First-principles data

NaCaBi in #129
functional: HSE06
calculated E_g^dir: 0.65 eV

Ag2S3O6 in C2/c
functional: r2SCAN+rVV10
mean atomic volume: 14.5 Å^3/atom

CoBe3O in #115, spin-restricted
functional: r²SCAN
ΔH_f: -1.00 eV atom⁻¹

RuIr3 in #221
functional: r²SCAN
K_0: 371 GPa
measured: Ir0.75Ru0.25 (alloy, Fm-3m): bulk modulus 332 GPa (X-ray diffraction in a diamond anvil cell)